Computed values

Task: estimate the r2SCAN+rVV10 result for Hf₃AlC₂ MAX phase.
Answer: r2SCAN+rVV10 work of adhesion W_ad with Ru(0001) 5.47 J/m2

Task: estimate the PBEsol result for cubic ZrN.
Answer: volume 11.8 Å³/atom
In experiments on it, the volume is 11.99 Å³/atom (diffraction).

Task: estimate the r2SCAN+rVV10 with HSE06 band edges result for the 2D heterostructure WSeTe/MoₓW₁₋ₓSe₂ (x = 0.5) (remark: this method failed a lab check: barrier for holes).
Answer: band offset VBM(Mo₀.₅W₀.₅Se₂) − VBM(WSeTe) -0.718 eV

Q: What does r2SCAN+rVV10 with HSE06 band edges give for rhombohedral bismuth ferrite (112̄0) covered by rhombohedral B₁₃C₂ (011̄2) (remark: this method failed a lab check: a barrier's change between two metals on one substrate)?
A: The Schottky barrier Φ_n is 1.22 eV and the Schottky barrier Φ_p is 2.16 eV.

Q: What does r2SCAN+rVV10 with HSE06 band edges give for a cubic potassium chloride (100)/monoclinic tantalum oxynitride (100) heterostructure?
A: The band offset VBM(KCl) − VBM(TaON) is -0.557 eV and the band offset CBM(KCl) − CBM(TaON) is 2.96 eV.

Task: estimate the r2SCAN+rVV10 result for the cubic barium fluoride (111)/trigonal BaMg₂P₂ (0001) interface.
Answer: W_sep 1.25 J/m2, shortest interfacial contact distance 1.97 Å and potential step due to the interface dipole -1.22 eV

Q: What does r²SCAN give for the Re₃Ti/a-Al₂O₃ interface (remark: a learned potential made the glass)?
A: The metal work function after separation from the dielectric is 3.74 eV and the unrelaxed W_ad is 2.87 J/m2.

Q: What does r2SCAN+rVV10 give for the body-centered tetragonal indium (101)/orthorhombic nickel monosilicide (111) interface?
A: The W_sep is 2.32 J/m2, the shortest interfacial contact distance is 2.61 Å and the ΔΦ (In relative to NiSi) is -0.515 eV.

Q: What does r2SCAN+rVV10 give for F-43m GaSb(110) on P42/ncm AuBr(001)?
A: The W_sep is 0.203 J/m2, the shortest interfacial contact distance is 3.64 Å and the potential step due to the interface dipole is 0.129 eV.

Q: What does r2SCAN+rVV10 with HSE06 band edges give for the 2D heterostructure hafnium disulfide/platinum diselenide (remark: this method failed a lab check: barrier for holes)?
A: The band offset VBM(PtSe₂) − VBM(HfS₂) is 0.984 eV.

Task: estimate the r2SCAN+rVV10 result for the cubic aluminum arsenide (110)/tetragonal copper gallium sulfide (101) interface.
Answer: W_sep 0.956 J/m2, shortest interfacial contact distance 2.28 Å and potential step due to the interface dipole -0.0528 eV

Task: estimate the r2SCAN+rVV10 with HSE06 band edges result for a tetragonal iron trigallide (111)/hexagonal molybdenum diselenide (0001) heterostructure.
Answer: band offset VBM(FeGa₃) − VBM(MoSe₂) 0.349 eV and band offset CBM(FeGa₃) − CBM(MoSe₂) -0.131 eV

Q: What does r2SCAN+rVV10 give for the delafossite cuprous chromite (11̄02)/cubic lead sulfide (100) interface?
A: The W_sep is 0.827 J/m2, the shortest interfacial contact distance is 2.61 Å and the potential step due to the interface dipole is 0.577 eV.

Task: estimate the r²SCAN result for monoclinic ordered MgGeAs₀.₅P₁.₅ [C2].
Answer: formation energy -0.39 eV atom⁻¹

Task: estimate the r2SCAN+rVV10 result for the cubic Co₂MnSi (111)/hexagonal niobium nitride (101̄0) interface, lattice match 2.
Answer: W_sep 3.18 J/m2, shortest interfacial contact distance 1.80 Å and ΔΦ (Co₂MnSi relative to NbN) -1.46 eV

Task: estimate the r2SCAN+rVV10 result for the orthorhombic Pd₃Te₂ (110)/trigonal BaMg₂As₂ (0001) interface (remark: this method failed a lab check: work of separation).
Answer: W_sep 1.19 J/m2